CaGe₆N₈ [No. 44] | PBE (remark: doubtful: it includes the strain energy of another functional's geometry) | formation energy: -0.12 eV per atom
LiBiF₆ [No. 148] | PET-OMat-S (machine-learned potential) | atomic volume: 15.1 A^3/atom [experiment: volume 13.55 Å³/atom (diffraction)]
Pt₃NiCu₈ [No. 47] | PBEsol | unit-cell parameter a: 3.665 Å | unit cell dimension b: 3.679 Å | c: 10.98 Å | mass per unit volume: 12.92 g/cc | average nearest-neighbour interatomic distance: 2.584 Å | shortest center-to-vertex distance in the Cu coordination polyhedron: 2.570 Å
ZrTi3O8 [P-4m2], +3% uniaxial strain along [001], other dimensions held | GFN1-xTB (tight binding) | calculated E_gap: 1.63 eV
Al [Fm-3m], at 6 GPa | PBE | electronic density of states near the Fermi level (within about 0.2 eV): 0.368 states/eV per atom | Fermi-surface average of v_F: 14.77 10⁵ m/s
Sr₂LaFe₄O₈ [No. 65] | r2SCAN | net magnetization: 0.06 μB/atom
CoPt₃GeSi₃ [No. 6], +1% (010) biaxial strain | PBE | longest Ge bond length in the first coordination shell: 2.774 Å | perpendicular strain ε_⊥ along the (010) normal: -1.146 %
Nb₃Ru₆Co₂Ni [No. 25], under 12 GPa pressure | PBE | electronic density of states near the Fermi level (within about 0.4 eV): 0.956 states/eV per atom
Li₂GeWO₆ [No. 148] | LDA | atomic volume: 9.4 A^3/atom
ZrSiGe2 [P3m1] | LDA (remark: doubtful: it includes the strain energy of another functional's geometry) | formation energy: 0.31 eV per atom
SrSnBi₂ [No. 139], ε_[110] = +1.6%, uniaxial | LDA (VWN) | calculated E_gap: 0.00 eV
Ba₂CaPb₃O₉ [No. 164] | LDA | electronic density of states near the Fermi level (within about 0.4 eV): 0.412 states/eV per atom
GaTa [Cmmm], +1.5% uniaxial strain along [010] | PBE | longest Ga bond length in the first coordination shell: 3.086 Å | mean transverse normal strain: -0.423 %
Sc₂In₂GaN₅ [No. 160], biaxially strained by +1% in the (0001) plane, cell otherwise fixed | PBEsol (remark: doubtful) | hole effective mass m_h* harmonically averaged over directions: 0.455 m_0
Ba₂BiNbO₆ [No. 38] | PBEsol | atomic volume: 16.6 A^3/atom
ZrTiO₄ [No. 119], biaxially strained by -3% in the (001) plane, cell otherwise fixed | rigid-ion Morse (force field) | strain energy per atom: 42.96 meV per atom | mean in-plane stress σ_∥ (positive = tensile): -19.32 GPa